DFT results

r2SCAN meta-GGA predicts that wurtzite LiBr has a ρ_calc of 2.88 g cm⁻³, a formation energy with respect to competing phases of -922 meV atom⁻¹ and a cohesive energy (E_coh) of 3.20 eV per atom. Experimentally, LiBr (Fm-3m) has a cohesive energy of 3.25 eV per atom (from formation heats). Experimentally, LiBr (rock-salt, Fm-3m) has a density of 3.46 g/cm³.

r2SCAN meta-GGA gives InAg2Ge (Cmcm) a computed band gap of 0.00 eV.

r2SCAN meta-GGA predicts that BaCdO2 (I-42d) has a total magnetic moment per atom of 0.00 μB per atom.

r2SCAN meta-GGA predicts that AlMn2Mg (Fm-3m) has a formation energy per atom of -0.09 eV per atom.

r2SCAN+U gives CrLiHB2O6 (C2/c) a volume per atom of 7.3 Å³ per atom.

r2SCAN meta-GGA predicts that Ag2Ca2SiO5 (C2/m) has a ρ_calc of 4.52 g cm⁻³, a formation energy with respect to competing phases of 123 meV atom⁻¹ and a cohesive energy (E_coh) of 5.13 eV per atom.

PBEsol+DMFT at 600 K, paramagnetic gives CaFe2O3 (Pmmn) a largest equal-time local moment along one axis in DMFT of 3.85 μ_B, a largest persistent on-site moment along one axis in the paramagnetic DMFT solution of 3.82 μ_B and a paramagnetic DFT+DMFT gap of 1.7 eV.

r2SCAN meta-GGA predicts that CaAgTe2 (P21) has a ρ_calc of 5.39 g cm⁻³, a formation energy with respect to competing phases of 25 meV atom⁻¹, a cohesive energy (E_coh) of 3.35 eV per atom and a DOS(EF) of 0.22 per eV per atom.

r2SCAN meta-GGA predicts that Co3Mg3Sc2 (P2_1/m) has a volume per atom of 17.7 Å³ per atom.

r2SCAN meta-GGA gives MnN (Fm-3m) (without spin polarization) a ρ_calc of 7.23 g cm⁻³, a cohesive energy (E_coh) of 3.85 eV per atom and a DOS(EF) of 1.357 per eV per atom.

r2SCAN+rVV10 predicts that SiCO4 (Pmn21) has a volume per atom of 14.3 Å³ per atom.

r2SCAN+U gives WMnBa4LiTeO12 (P-3m1) a shear modulus μ of 39 GPa and a Young modulus of 102 GPa.

r2SCANh gives Mg5Ag4Li6Si5S20 (Pc) a computed E_gap with SO coupling of 4.12 eV, a ρ_calc of 2.73 g cm⁻³ and a formation energy with respect to competing phases of 8 meV atom⁻¹.

r2SCAN meta-GGA gives orthorhombic Mo2C a computed band gap of 0.00 eV. Experiment gives it a band gap of 0 eV (a metal, no gap).

r2SCAN+rVV10 predicts that GeC (P2_1/m) has a ρ_calc of 4.33 g cm⁻³, a formation energy with respect to competing phases of 54 meV atom⁻¹, a cohesive energy (E_coh) of 5.83 eV per atom and a DOS(EF) of 0.01 per eV per atom.

r2SCAN meta-GGA predicts that Al2Ge (Cmcm) (no spin) has a volume per atom of 18.5 Å³ per atom.